crystal  symmetry  case  method  computed electronic band gap [eV]  lab value
monoclinic Hf2ZrTiO8  P2, monoclinic  +1.6% uniaxial strain along [001]  GW (G0W0@PBE)  4.8  -
rhombohedral InAl2BP4  R3m, rhombohedral  on the lattice of InAl2BAs4  DFT (LDA)  0.2  -
trigonal aluminum antimonate (AlSbO4)  P3221, trigonal  -  hybrid DFT (HSE06)  4.4  -
cubic LiOsGe2O6  Fm-3m, cubic  -  DFT-PBE  0.0  -
TiHfSi4  F222  -  WC  0.0  -
Ga2TeSe  -  ultrathin sheet  GLLB-SC  2.2  -
α-tin  Fd-3m, cubic  +1.6% uniaxial strain along [001], other dimensions held  SCAN  0.0  unstrained Sn (α (gray tin), Fd-3m): band gap 0.0 eV (zero-gap)
rhombohedral magnesium iodide (MgI2)  R-3m, rhombohedral  -1.6% biaxial strain in the (0001) plane  PBE+D3(BJ)  3.2  -
hexagonal BaZrSe3  P63/mmc  -  optB86b-vdW  0.0  -
HfNb2WN4  Pmm2  +1.5% biaxial strain in the (001) plane, other dimensions held  DFT-PBEsol  0.0  -
Ba2SnPbO6  P4/mmm  -  PBE+D3(BJ)  0.0  -
In5P2As3  Imm2  -  PBEsol0  0.9  In5P2As3 (alloy, F-43m): band gap 0.79 eV (film, 77 K, photoluminescence)
orthorhombic WMo3Se8  Pmm2, orthorhombic  +0.75% uniaxial strain along [100]  DFT (LDA)  0.8  -
monoclinic AlB2N3  Cm, monoclinic  +1.2% shear strain between [010] and [100]  HSE06@PBE  4.0  -
orthorhombic SRO  -  +4.5% shear strain between [010] and [001]  DFT-PBE  0.0  unstrained SrRuO3 (Pnma): band gap 0 eV (a metal, no gap)
orthorhombic LuAlHfO5  Amm2, orthorhombic  -  HSE06@PBE  5.6  -